Within PBEsol, MoTiC (I-4m2, no. 119) is found to have a ρλ perpendicular to the c-axis of 14.03 10⁻¹⁶ Ω m², a ρ_0λ along c of 16.52 10⁻¹⁶ Ω m², a Poisson's ratio ν_H in the Hill approximation of 0.290, a speed of sound (longitudinal, polycrystalline) of 7.152 km/s, a polycrystalline transverse sound velocity of 3.888 km/s and a θ_D from elastic constants of 554.5 K.

Within PET-OMat-S (machine-learned potential), C15 Zn2Hf (Fd-3m, no. 227) is found to have an atomic volume of 17 Å3/atom. Measurements on Zn2Hf (Fd-3m) find a volume of 16.34 Å³/atom (diffraction).

Al3Pt2 (P-3m1, no. 164) was studied in LDA, where its mean density of states in a window of roughly ±0.2 eV centred on E_F equals 0.173 states/eV per atom.

Within GW (G0W0 from PBE), InP is found to have a calculated E_g^dir of 1.280 eV. Experiment gives it a band gap of 1.3 eV (sphalerite).

Within LDA, zinc-blende ZnO (+2.4% uniaxial strain along [110], other dimensions held) is found to have an effective mass of electrons of 0.12 mₑ. Measurements on unstrained ZnO (P63mc) find an electron mass of 0.29 m_e.

Within PBEsol, cubic perovskite CsCaBr3 (Pm-3m) is found to have a lowest optical phonon frequency at Γ (imaginary shown as negative) of 28.32 cm^-1.

Within PET-OMAD-S+D3(BJ) (machine-learned potential), cristobalite-type BPO4 (+1.5% biaxial strain in the (100) plane) is found to have a mean phonon thermal conductivity κ_ph at a temperature of 300 K of 44.41 W/m·K, a 300 K lattice thermal conductivity (LTC) transverse to the c axis of 45.79 W/m·K, a lattice thermal conductivity κ_L along c at room temperature of 41.65 W/m·K and an average lattice thermal conductivity of the isotopically pure crystal at room temperature of 44.61 W/m·K.

Within GW (G0W0 from PBE), CdHgS2 (P3m1) is found to have a calculated VBM–CBM gap of 0.7 eV.

Within PBEsol, Li2ZrN2 (P-3m1) (+1.6% biaxial strain in the (0001) plane) is found to have a bulk modulus K of 130 GPa.

Li2O (Fm-3m, no. 225) (-1.2% biaxial strain in the (111) plane) was studied in GW (G0W0 from PBEsol), where its calculated VBM–CBM gap equals 7.4 eV. Experimentally, unstrained Li2O (Fm-3m) has a band gap of 8.0 eV (single crystal).

Within GLLB-SC, SnZrS4 (I-4, no. 82) is found to have an effective mass of electrons of 0.66 mₑ.

PtTe (P-6m2, no. 187) was studied in PET-OMat-S (machine-learned potential), where its lowest optical phonon frequency at Γ (imaginary shown as negative) equals 60.41 cm^-1.

Within PBEsol, YNaS2 (R-3m, no. 166) (at 2 GPa) is found to have a Voigt–Reuss–Hill shear modulus of 35.96 GPa, a VRH-averaged elastic modulus E of 89.40 GPa, an elastic stiffness coefficient c11 of 124.3 GPa, an elastic stiffness coefficient c12 of 34.79 GPa and an elastic stiffness coefficient c13 of 34.15 GPa.

antifluorite Li2Se (Fm-3m) was studied in HSE06@PBE, where its calculated VBM–CBM gap equals 3.8 eV.

Within PET-OMAD-S (machine-learned potential), zinc-blende BeS (F-43m, no. 216) (at 12 GPa) is found to have an atomic volume of 13 Å3/atom.

Within PBE, fluorite CaF2 (-2% biaxial strain in the (001) plane) is found to have an effective mass of electrons of 0.55 mₑ.

Within PET-OMat-S (machine-learned potential), AuZn2Ge (F-43m, no. 216) (remark: without LO-TO splitting) is found to have a highest optical phonon frequency at Γ of 108 cm^-1.

Within PBEsol, fcc La (+1% biaxial strain in the (001) plane) (remark: doubtful) is found to have a room-temperature resistivity of 92 μΩ cm. As measured, unstrained La (fcc, Fm-3m) has a resistivity of 65 μΩ cm (273.15 K, ideal resistivity, impurity part subtracted).

Zn2STe (P-4m2, no. 115) was studied in PBE, where its atomic volume equals 25 Å3/atom.

RbCsBr2 (P4/mmm, no. 123) was studied in LDA, where its atomic volume equals 40 Å3/atom.

Within r2SCAN, Mo2CAl (P-6m2, no. 187) is found to have an atomic volume of 13 Å3/atom.

CuAl (P3m1) was studied in PBEsol, where its ρλ perpendicular to the c-axis equals 10.47 10⁻¹⁶ Ω m² and its ρ_0λ along c equals 10.16 10⁻¹⁶ Ω m².

Within r2SCAN, defect chalcopyrite Al2CdSe4 (I-4, no. 82) is found to have an effective mass of electrons of 0.21 mₑ.

CdCl2 (R-3m, no. 166) (+0.8% uniaxial strain along [11-20]) was studied in PBE+D4, where its strain energy E_s equals 0.209 meV atom⁻¹ and its uniaxial stress σ (positive in tension) equals 0.328 GPa.